Computed values

Calculations on MnFe2Co2 intermetallic (C2/m, No. 12) with r2SCAN meta-GGA (remark: doubtful) yield a volume of 12.0 Å³/atom.
With DFT (PBEsol), we obtain for Y6GaSn2 intermetallic (P-62m, No. 189) a volume of 27.2 Å³/atom.
Calculations on the lanthanum iron silicide LaFeSi2 (Cmcm, No. 63) with DFT (PBEsol) yield a volume of 17.5 Å³/atom.
With SOGGA11-X, we obtain for Ga2GeS (I-42d, No. 122) a volume of 22.5 Å³/atom.
Calculations on ordered Hg0.5Zn0.5Se (Pna2_1, No. 33) with MACE-MPA-0 (machine-learned potential) yield a volume of 27.0 Å³/atom.
Calculations on Hf6GaBi2 intermetallic (P-62m, No. 189) with HSE12s yield a volume of 22.1 Å³/atom.
With r2SCAN meta-GGA, we obtain for Ir5Co4 (I4/mmm) (remark: not the ground state) a volume of 12.9 Å³/atom.
With r2SCAN meta-GGA, we obtain for Mg2Pd5Ag5 intermetallic (C2/m, No. 12) a volume of 16.1 Å³/atom.
With DFT-LDA, we obtain for ordered VZn1.5Hg0.5Ga (Fmmm, No. 69) a volume of 14.0 Å³/atom.
Calculations on ordered PdPtNi2Si1.5Ge0.5 (Pm, No. 6) with r2SCAN meta-GGA yield a volume of 12.9 Å³/atom.
With PET-OMAD-S (machine-learned potential), we obtain for NbZnGa (P4/nmm) a volume of 15.4 Å³/atom.
With r2SCAN meta-GGA, we obtain for ordered MgGeP0.5Sb1.5 (C2, No. 5) a volume of 28.7 Å³/atom.
Calculations on the sodium lithium ruthenium oxide Na4LiRuO4 (C2, No. 5) with HSE06 hybrid DFT yield a volume of 13.5 Å³/atom.
Calculations on the vanadium ruthenium silicide V2RuSi2 (P4/mbm, No. 127) with SG4 yield a volume of 12.8 Å³/atom.
Calculations on Mg2BN2Br (C2/c, No. 15) with DFT (PBEsol) yield a volume of 15.3 Å³/atom.
With DFT (PBEsol), we obtain for Ti5InBi2 intermetallic (I4/mcm, No. 140) a volume of 19.0 Å³/atom.
Calculations on Ta2Re4W intermetallic (C2/m, No. 12) with PET-OMAD-S (machine-learned potential) yield a volume of 15.5 Å³/atom.
Calculations on Cu8In (I4/mmm) with DFT (PBEsol) yield a volume of 12.3 Å³/atom.
Calculations on Mg6ZnIn2 intermetallic (P-62m, No. 189) with r2SCAN meta-GGA yield a volume of 21.4 Å³/atom.
Measurements on NbN (P-6m2) find a volume of 10.44 Å³/atom (diffraction). With SOGGA, we obtain for WC-type niobium mononitride a volume of 10.6 Å³/atom.
With DFT (PBEsol), we obtain for Pb4GeSe5 (I4, No. 79) a volume of 27.3 Å³/atom.
Calculations on TiW6 intermetallic (R-3, No. 148) with PET-OMAD-S (machine-learned potential) yield a volume of 15.7 Å³/atom.
Calculations on the zirconium niobium nitride ZrNb3N4 (P-6m2, No. 187) with SevenNet-0 (machine-learned potential) yield a volume of 11.2 Å³/atom.
With PET-OMat-S (machine-learned potential), we obtain for Cu3SbTe3S (Cm) a volume of 26.1 Å³/atom.
With MACE-MPA-0 (machine-learned potential), we obtain for Ti5MnIr6 intermetallic (P2/m, No. 10) (remark: not the ground state) a volume of 14.8 Å³/atom.
With DFT-LDA, we obtain for CuClI (P-1, No. 2) a volume of 23.8 Å³/atom.
With DFT (PBEsol), we obtain for ordered Li2Te0.75S0.25 (Pm-3m, No. 221) a volume of 20.4 Å³/atom.
With r2SCAN+D3(BJ), we obtain for Ba2Bi2O2Te3 (C2/m) a volume of 30.0 Å³/atom.
Calculations on ordered Sn0.125Ge0.25Si0.625 (P-42m, No. 111) with r2SCAN meta-GGA yield a volume of 22.4 Å³/atom.
With PET-OMAD-S (machine-learned potential), we obtain for InAlBP3 (P3m1, No. 156) a volume of 18.8 Å³/atom.
Calculations on ordered Al0.5Ga1.5SeSTe (P1, No. 1) with SevenNet-0 (machine-learned potential) yield a volume of 28.7 Å³/atom.
With SevenNet-l3i5 (machine-learned potential), we obtain for the magnesium silver gallium sulfide Mg2AgGaS4 (I-42m, No. 121) a volume of 22.6 Å³/atom.